Simulation summary

- wurtzite MgTe [P63mc], +2% uniaxial strain along [1-100]: PBEsol ε(0) 8.0 [experiment: unstrained MgTe (β, wurtzite, P63mc): static permittivity 6.1]
- rutile TiO$_2$ [P4$_2$/mnm]: PBEsol (remark: doubtful) ε(0) 442.2 [experiment: static permittivity 100 (rutile, ceramic)]
- cubic SnSi$_3$C$_4$ [P$\bar{4}$3m], ε_[111] = -3.6%, uniaxial: PBEsol ε(0) 11.6
- tetragonal AlAsO$_4$ [I$\bar{4}$], in the AlPO$_4$ lattice: PBE ε(0) 4.4
- rhombohedral Sb₂SSeTe [R3m]: PBE+D3(BJ) (remark: doubtful) ε(0) 119.5
- MgCdSe2 [I-42d]: PBEsol ε(0) 8.7
- cubic BaSnO3 [Pm-3m], started as Amm2: PBEsol (remark: doubtful) ε(0) 20.7 [experiment: static permittivity 18 (298 K, at 2.5 MHz)]
- trigonal Mg$_2$ZnO$_3$ [P$\bar{3}$m1], ε = -3.6% along [0001], all other strain components zero: PBE ε(0) 13.2
- orthorhombic Al$_4$PAs$_2$Sb [Pmm2], (001) plane strained biaxially by +3%, remaining dimensions unchanged: PBEsol (remark: doubtful) ε(0) 12.8
- willemite-II Si3N4 [I-43d], -1.5% biaxial strain in the (111) plane: PBE ε(0) 9.5 [experiment: unstrained Si3N4 (phase not stated): static permittivity 7.5 (300 K)]
- orthorhombic ZnSiN$_2$ [Pna2$_1$]: PBE ε(0) 10.0
- rhombohedral KRbSn$_2$O$_3$ [R$\bar{3}$m], (0001) plane strained biaxially by +1.6%, remaining dimensions unchanged: LDA (remark: doubtful) ε(0) 13.8
- orthorhombic SnSiO$_4$ [Cmmm], -0.75% (001) biaxial strain: PBEsol ε(0) 12.8
- tetragonal AlGaP$_2$ [P$\bar{4}$m2], in the AlGaAs$_2$ lattice: LDA ε(0) 12.8
- hexagonal K$_3$Mo$_2$O$_7$I [P6$_3$/mmc]: PBEsol ε(0) 11.8
- CdZnS2 [P-4m2], +2% uniaxial strain along [110]: LDA ε(0) 9.4
- monoclinic Mg$_5$Zn$_2$O$_7$ [C2/m], ε = +4.5% along [010], all other strain components zero: PBEsol ε(0) 19.8
- wurtzite AlSb [P6$_3$mc], -1% (11$\bar{2}$0) biaxial strain: PBEsol (remark: doubtful) ε(0) 12.9 [experiment: unstrained AlSb (F-43m): static permittivity 10.9 (at microwave frequency)]
- orthorhombic HfZrO$_4$ [Cmmm], +1% (001) biaxial strain: PBE ε(0) 36.2 [experiment: Hf0.5Zr0.5O2 (ferroelectric orthorhombic, Pca21): static permittivity 40 (film, 10 nm, C-V measurement)]
- CuPt-ordered GaAlAs$_2$, under 0.5 GPa pressure: PBE (remark: doubtful) ε(0) 14.2
- zinc-blende GaN [F-43m], +1.5% uniaxial strain along [111]: PBE ε(0) 11.3 [experiment: unstrained GaN (zincblende, F-43m): static permittivity 9.4 (300 K)]
- BaS [F-43m]: PBEsol ε(0) 6.6 [experiment: BaS (Fm-3m): static permittivity 11.3]
- rhombohedral Pb$_3$ZnSSe$_3$ [R3m]: PBE ε(0) 14.5
- α-quartz SiO$_2$ [P3$_1$21], ε_[0001] = -2%, uniaxial: PBEsol ε(0) 4.7 [experiment: unstrained SiO2 (hexagonal, P3121): static permittivity 4.5 (at 1 MHz)]